Computed values

Formula  Symmetry  Case  Theory  Remark  Result  experiment
epsilon-TiH2  I4/mmm  -  SevenNet-l3i5 (machine-learned potential)  -  shear modulus (Hill average) 28.38 GPa; Young's modulus (Hill average) 80.39 GPa; elastic constant C11 237.6 GPa; elastic constant C12 136.2 GPa; elastic constant C13 149.8 GPa; elastic constant C33 153.0 GPa  -
CsCl-type TiZn  -  started as CsCl type  GGA-PBE  -  energy of formation -0.19 eV/atom  -
Sn6SSe3Te2  C2/m  -  r²SCAN  -  energy of formation -0.34 eV/atom  -
monoclinic MgCdZn$_4$O$_6$  P2/m  -  GGA-PBE  -  mean electron mass 0.19 m_e  -
rhombohedral GaS  R$\bar{3}$m  +1.2% biaxial strain in the (0001) plane  r2SCAN+rVV10  -  lowest optical phonon at the zone centre (negative if imaginary) 75.51 cm⁻¹  -
monoclinic PtPdNi$_2$  C2/m  -  GGA-PBEsol  -  volume 12.9 Å³/atom  -
hexagonal RhCo  P$\bar{6}$m2  +2.4% biaxial strain in the (10-10) plane, other dimensions held  rSCAN  -  computed band gap 0.00 eV  -
hcp In  -  -  revPBE  doubtful: it includes the strain energy of another functional's geometry  energy relative to the R-3m structure -1.94 meV/atom  -
monoclinic Ag$_2$In$_2$SeTe$_3$  Pm  Pm order with 58% unlike pairs  PBE+D3(BJ)  doubtful: it includes the strain energy of another functional's geometry  energy relative to the C2 order 30.69 meV/atom  -
hexagonal Ti$_3$Hf$_2$CrN$_6$  P$\bar{6}$  on the lattice of Ti3CrMo2N6  GGA-PBE  doubtful  density of states within about 0.4 eV of the Fermi level 0.490 states/eV per atom  -
GaAl2AsSb2  Imm2  at 6 GPa  GGA-PBEsol  -  lattice constant a 4.123 Å; lattice constant b 12.36 Å; lattice constant c 5.818 Å; density 4.952 g/cm³; mean distance to the nearest neighbour 2.460 Å; shortest distance from As to its first shell of neighbours 2.396 Å  -
SiSn  Fm-3m  -  LDA  -  density of states within about 0.2 eV of the Fermi level 0.521 states/eV per atom; mean Fermi velocity 12.92 10⁵ m/s; energy relative to the Cm structure 143.7 meV/atom  -
rhombohedral TiSiC$_2$  R3m  +0.8% uniaxial strain along [0001]  r2SCAN+D3(BJ)-ATM  -  hole mass (harmonic mean over directions) 1.376 m_e; energy relative to the unstrained cell 0.806 meV/atom; uniaxial stress, positive in tension 2.783 GPa  -
La2Au4GaSb  R-3m  +2.4% biaxial strain in the (10-10) plane, other dimensions held  PW91  -  computed band gap 0.00 eV  -
α-CsCl  Pm$\bar{3}$m  +0.75% biaxial strain in the (001) plane  CHGNet 0.3.0 (machine-learned potential)  -  volume 38.1 Å³/atom  unstrained CsCl (Pm-3m): volume = 35.04 Å³/atom (diffraction)
monoclinic ScInYGaN$_4$  P2/m  -  PET-OMat-S (machine-learned potential)  -  volume 12.5 Å³/atom  -
orthorhombic PbGe$_9$  Imm2  -3% uniaxial strain along [100]  GGA-PBE  -  longest distance from Pb to its first shell of neighbours 2.735 Å; mean transverse strain 0.713 %  -
CuAu-ordered Ga$_{0.5}$Al$_{0.5}$As  P$\bar{4}$m2  +2% uniaxial strain along [001], other dimensions held  HSE06@PBE  -  computed band gap 1.75 eV  -
B2 MgAg  -  -  TPSS  -  volume 18.2 Å³/atom  volume = 16.85 Å³/atom (diffraction)
CdMg3S2Se2  P3m1  -  HSE06@PBE  -  computed smallest direct gap 2.639 eV  -
rhombohedral ordered Cd$_{0.5}$Hg$_{0.5}$Se  R3m  -  r²SCAN  -  elastic Debye temperature 158.9 K  -
Al$_6$Se$_5$S  -  2D form, +1% biaxial strain in its plane  GGA-PBEsol  -  ionization energy 5.91 eV  -
Li2NiZrO4  C2/m  -  r²SCAN  -  largest spin moment on one atom 1.608 μB  -
B2 CoFe  Pm$\bar{3}$m  -  r²SCAN  -  energy of formation -0.24 eV/atom  -
trigonal Ba$_2$OTe  P3m1  -  HSE06@PBE  -  computed smallest direct gap 1.962 eV  Ba2OTe (P4/nmm): band gap = 2.93 eV (single crystal, optical absorption edge)
trigonal HfGe$_2$SiO$_8$  P3m1  -  GGA-PBEsol  -  energy of formation -2.29 eV/atom  -
AlInGa4P4As2  Cm  -  GGA-PBEsol  -  volume 21.8 Å³/atom  -
TiVO4  C2/c  -  GGA-PBE  -  volume 10.4 Å³/atom  -
Ru4Ge3Pb  R3  -  HSE  doubtful: the step to a band edge, which was taken from another method's bands, may not hold here  computed band gap 0.46 eV  -
Cs2RbAgF6  Fm-3m  -  r²SCAN  -  computed band gap 0.00 eV  -
orthorhombic NaGeNO  Pca2$_1$  +4.5% shear strain between [001] and [010]  GGA-PBEsol  -  energy relative to the unstrained cell 3.482 meV/atom; shear stress 1.878 GPa  -
tetragonal Cs$_2$SnCdCl$_6$  P4/mmm  at 8 GPa  LDA  -  density of states within about 0.2 eV of the Fermi level 0.041 states/eV per atom  -